Computed values

Formula & Symmetry & Case & Functional & Result & experiment \\
\hline
sudovikovite (platinum(IV) selenide) & - & +0.75% biaxial strain in the (0001) plane & r2SCAN+D3(BJ) & N(E) within ~0.2 eV of E$_{F}$ 0.194 states/eV per atom; mean magnitude of the group velocity on the Fermi surface 3.641 10⁵ m/s; E$_{strain}$ 1.300 meV per atom; mean in-plane stress σ$_{∥}$ (positive = tensile) 1.240 GPa & - \\
GePb$_{3}$ & Pmmn, orthorhombic & - & OFR2 & N(E) within ~0.2 eV of E$_{F}$ 0.253 states/eV per atom & - \\
AsB$_{4}$GaSb$_{4}$ & Cm, monoclinic & -3.6% biaxial strain in the (001) plane & r²SCAN & N(E) within ~0.2 eV of E$_{F}$ 0.084 states/eV per atom; mean in-plane stress σ$_{∥}$ (positive = tensile) -7.571 GPa & - \\
discandium carbide & P$\bar{3}$m1, trigonal & at 4 GPa & HSE06 & N(E) within ~0.2 eV of E$_{F}$ 0.489 states/eV per atom; mean magnitude of the group velocity on the Fermi surface 2.713 10⁵ m/s & - \\
CuGa$_{3}$Nd & I4mm, tetragonal & - & HSE12 & N(E) within ~0.2 eV of E$_{F}$ 0.221 states/eV per atom; spin polarisation in the vicinity of the Fermi level -3.39 %; largest local spin magnetic moment μ$_{spin}$ 3.050 μ_B & ordered moment = 2.33 μB (single crystal, for Nd, 0.3 K, single-crystal neutron diffraction) \\
PuIn2 & Fd-3m & - & HSE06 & N(E) within ~0.2 eV of E$_{F}$ 0.915 states/eV per atom; spin polarisation in the vicinity of the Fermi level 44.39 %; largest local spin magnetic moment μ$_{spin}$ 5.533 μ_B & - \\
Ge$_{2}$Mn$_{6}$P & P$\bar{6}$2m, hexagonal & spins ferromagnetic & LDA & N(E) within ~0.2 eV of E$_{F}$ 0.869 states/eV per atom; spin polarisation in the vicinity of the Fermi level 61.54 %; largest local spin magnetic moment μ$_{spin}$ 2.463 μ_B & - \\
Au$_{7}$Si & Fm$\bar{3}$m, cubic & - & WC & N(E) within ~0.2 eV of E$_{F}$ 0.295 states/eV per atom & - \\
AgSn & Pm$\bar{3}$m, cubic & - & PBEsol+D3(BJ) & N(E) within ~0.2 eV of E$_{F}$ 0.366 states/eV per atom; mean magnitude of the group velocity on the Fermi surface 11.79 10⁵ m/s & - \\
B11 AuTi & P4/nmm, tetragonal & +3% biaxial strain in the (110) plane, other dimensions held & r²SCAN & N(E) within ~0.2 eV of E$_{F}$ 0.534 states/eV per atom; mean magnitude of the group velocity on the Fermi surface 4.053 10⁵ m/s; E$_{strain}$ 30.66 meV per atom; mean in-plane stress σ$_{∥}$ (positive = tensile) 9.292 GPa & - \\
PtVMoS6 & Cm & on the lattice of PtVMoSe6 & r2SCAN+rVV10 & N(E) within ~0.2 eV of E$_{F}$ 0.416 states/eV per atom & - \\
Al$_{3}$CuNi & Imm2, orthorhombic & - & r²SCAN & N(E) within ~0.2 eV of E$_{F}$ 0.266 states/eV per atom & - \\